C4H12Cu3Mo2N2O10 (P-1): calculated and measured properties

Volume: measured: 9.09 Å³/atom (150 K, diffraction) | calculated: r²SCAN+U+rVV10 8.86 Å³/atom